Computed values

Q: What does r²SCAN+rVV10 give for the V_Te[0] defect in Mg₃Se₂Te (space group Cc, monoclinic)?
A: The change of the net moment by a vacancy is 0.00 μB.

Q: What does DFT-r2SCAN give for the (011̄2) facet of Al₂Hf₅N₃ (space group R3̄m, rhombohedral)?
A: The surface energy is 1.77 J/m².

Q: What does DFT-r2SCAN give for AuCu3-type Ga₃Np?
A: The density is 9.57 g/cm³, the energy above competing phases is 57 meV/atom, the cohesive energy is 3.65 eV/atom and the states at Fermi level is 0.49 per eV per atom.

Q: What does DFT-r2SCAN give for the (110) facet of Heusler CrGeRu₂?
A: The adsorption energy of H by r2SCAN is -0.671 eV.

Task: estimate the DFT-r2SCAN result for the (100) surface of Sr3InP3 (space group Pnma).
Answer: ionization potential 3.09 eV

Q: What does r²SCAN+rVV10 give for AlSe (space group R3m, rhombohedral)?
A: The net magnetic moment is 0.00 μB per atom.

Task: estimate the DFT-r2SCAN result for GeHf₃O₁₂Sr₄ (space group P1̄, triclinic).
Answer: density 7.36 g/cm³, energy above competing phases 20 meV/atom and cohesive energy 6.56 eV/atom

Q: What does DFT-r2SCAN give for the (111) facet of HeHf₂Lu₂O₇ (space group Fd3̄m, cubic) (remark: may be polar)?
A: The surface energy is 1.20 J/m².

Task: estimate the DFT-r2SCAN result for CdDyIn (space group P6̄2m, hexagonal).
Answer: volume 24.7 Å³ per atom

Q: What does B3LYP give for Cu₈PbS₁₂Si₃ (space group P1, triclinic)?
A: The volume is 20.1 Å³ per atom.

Q: What does RPBE give for the (001) facet of Ni₃P₃Zr₂ (space group Pnma, orthorhombic) (slab: large)?
A: The adsorption energy of O by RPBE is -1.25 eV.

Task: estimate the r²SCAN+rVV10 result for Ca2In (space group Pnma).
Answer: volume 31.6 Å³ per atom
Experiment gives it a volume of 32.53 Å³/atom (diffraction).

Task: estimate the DFT-r2SCAN result for the V_O[0] defect in BeKO₄P (space group Pna2₁, orthorhombic) (O-rich limit).
Answer: formation energy 5.09 eV

Task: estimate the DFT-r2SCAN result for TbSe2 (space group P21/c).
Answer: shear modulus 43 GPa and Young's modulus 109 GPa

Q: What does r²SCAN+rVV10 give for Mg₄STe₃ (space group Pmm2, orthorhombic)?
A: The binding energy of a hydrogen-like donor is 81.2 meV, the orbital radius of a hydrogen-like donor is 12.4 Å and the static permittivity that screens a point charge is 7.2.

Q: What does the RPA on formation and cohesion (on r²SCAN's orbitals) give for Ca2Cu12Zn5 (space group R-3m)?
A: The formation energy by the RPA is -0.12 eV per atom and the cohesive energy by the RPA is 2.63 eV per atom.